Benchmark for ZrSnF6 (P2/c)

### Volume
| source | value | notes |
|---|---|---|
| PBE0 | 15.06 Å³/atom | calculated |
| rev-vdW-DF2 | 13.75 Å³/atom | calculated |
| r2SCAN+rVV10 | 13.43 Å³/atom | calculated |
| r²SCAN | 13.93 Å³/atom | calculated |
| lab | 13.83 Å³/atom | 295 K, diffraction |